Calculated properties

BST 50/50 (BaSrTi2O6) (space group Cm), (001) in-plane biaxial strain of +3% by hybrid DFT (HSE06) → calculated Eg (direct) 4.326 eV; vs observed: BaSrTi2O6 (alloy, Pm-3m): smallest direct gap 3.96 eV (film, optical transmittance)
ScInNP (space group P3m1), +2.25% biaxial strain in (0001), no Poisson relaxation by GW (G₀W₀@PBE) → calculated Eg (direct) 1.870 eV